First-principles data

[LDA+SOC] Li2ThBi2 [P-3m1]: mean atomic volume = 27 A^3/atom
[rVV10] C18H4F4N4S4 [P-1]: mean atomic volume = 12 A^3/atom; vs expt.: volume = 12.15 Å³/atom (93 K, diffraction)
[r2SCAN+D3(BJ)-ATM] dititanium carbide [P-3m1]: mean atomic volume = 13 A^3/atom
[HSE06 hybrid DFT] Zn2CdHgSe4 [I-42m]: mean atomic volume = 26 A^3/atom
[r2SCAN+rVV10] C18H12N6NiS4 [P-1]: mean atomic volume = 12 A^3/atom; vs expt.: volume = 12.39 Å³/atom (15 K, diffraction)
[DFT (PBEsol)] Cu2HgSiS4 [I-42m], at 4 GPa: mean atomic volume = 18 A^3/atom
[PET-MAD-S 1.6 (machine-learned potential)] K4Li2AlGaP4 [I222], at 4 GPa: mean atomic volume = 21 A^3/atom
[DFT (PBEsol)] PbSnZn2Se4 [R3m]: mean atomic volume = 23 A^3/atom
[r2SCAN meta-GGA] RuIrO4 [Cmmm], +1% uniaxial strain along [010]: mean atomic volume = 11 A^3/atom
[PET-OMAD-S (machine-learned potential)] Ag2ZnAsSeS3 [Cm], Cm order with 67% unlike pairs: mean atomic volume = 22 A^3/atom
[rVV10] C3H3IN2O3 [P21/m], at 4.5 GPa: mean atomic volume = 11 A^3/atom
[PET-OMat-S (machine-learned potential)] Cs4RbKSb2 [P-62m]: mean atomic volume = 54 A^3/atom
[HSE06 hybrid DFT] EuCu2Ga2 [P4/nmm]: mean atomic volume = 19 A^3/atom
[rVV10] C4H4I2HgN2 [C2/c]: mean atomic volume = 17 A^3/atom
[r2SCAN meta-GGA] Pd5Ge [C2/m]: mean atomic volume = 15 A^3/atom
[MACE-MPA-0 (machine-learned potential)] CsRuO3 [R-3m]: mean atomic volume = 18 A^3/atom
[r2SCAN+D3(BJ)] TiRh2Al5 [Cm], -0.8% uniaxial strain along [001]: mean atomic volume = 15 A^3/atom
[r2SCAN meta-GGA] Ir2Ni2Ge3Si [Pm]: mean atomic volume = 14 A^3/atom
[r2SCAN+rVV10] Mo3Rh4Co [Cmm2]: mean atomic volume = 14 A^3/atom
[SCAN] antifluorite rubidium(I) oxide, at 1 GPa: mean atomic volume = 25 A^3/atom; vs expt.: Rb2O (Fm-3m) at ambient pressure: volume = 25.52 Å³/atom (diffraction)
[EAM (force field)] CoAg2Cu2 [I4/mmm]: mean atomic volume = 14 A^3/atom
[PET-OMat-S+D3(BJ) (machine-learned potential)] Sb2SSeTe [C2/m], -2% biaxial strain in the (100) plane: mean atomic volume = 27 A^3/atom
[DFT (PBEsol)] rock-salt rubidium fluoride, +1% uniaxial strain along [110]: mean atomic volume = 22 A^3/atom; vs expt.: unstrained RbF (Fm-3m): volume = 22.43 Å³/atom (diffraction)
[DFT (PBEsol)] Pb2SnHf3O9 [Cmmm]: mean atomic volume = 14 A^3/atom